LiAg2PS4 (space group I-42m) by DFT (r2SCAN) -> V/N 21.3 Å³/atom
CrSiO3(OH) (space group Pm) by r2SCANh -> energy gap at the r²SCANh level 4.56 eV, difference between the direct and fundamental band gaps (r2SCANh) 0.08 eV
ZnSi4P4Br2 (space group Pm, no. 6) by r2SCAN+rVV10 -> bulk modulus B0 46 GPa
BaCuVS4 (space group I-4, no. 82) by DFT-PBE -> net magnetization 0.00 Bohr magnetons per atom
Ca2Ti5O12 (space group P-1), pH: 7 by a Pourbaix diagram (r2SCAN, with tabulated energies of ions and oxides) -> Gibbs free energy relative to the stable Pourbaix phases at 1.23 V and pH 7 0.13 eV/atom, fraction of non-O, non-H atoms dissolved or released as gas at pH 7 and 1.23 V 29 %, volume of oxygen-bearing solid decomposition products relative to the original volume at 1.23 V and pH 7 0.8
Ca2ZnWO6 (space group R3, no. 146) by hybrid DFT (HSE06) -> computed Eg^dir 4.95 eV, ρ_calc 5.90 g/cm3, decomposition energy ΔEd (compound minus competing phases) 56 meV/atom
Cs2Cu3CdSe4 (space group P4_2/mcm, no. 132) by DFT (r2SCAN) -> ρ_calc 5.71 g/cm3, decomposition energy ΔEd (compound minus competing phases) 36 meV/atom, atomization energy per atom 3.14 eV/atom, N(EF) 0.51 per eV per atom
CdZnS2 (space group Pna2_1, no. 33) by hybrid DFT (HSE06) -> computed Eg^dir 2.73 eV
Ru2Cu (space group P-3m1) by DFT-PBE -> V/N 13.4 Å³/atom
Rb2WBr6Cl (space group I4_1/amd, no. 141) by DFT (r2SCAN) -> bulk modulus B0 10 GPa
SrCd2I6 (space group P-31m, no. 162) by r2SCAN+rVV10 -> formation energy per atom -1.10 eV/atom
Sr5CuF12 (space group Amm2, no. 38) by DFT (r2SCAN) -> formation energy per atom -3.80 eV/atom